Q: What does r²SCAN+rVV10 give for CdSbP in Pna21?
A: The bulk modulus is 49 GPa.

Q: What does DFT (r2SCAN) give for alpha-AgS2Sb in C2/c?
A: The volume is 24 Å³/atom.
When it is measured, the volume is 23.17 Å³/atom (diffraction).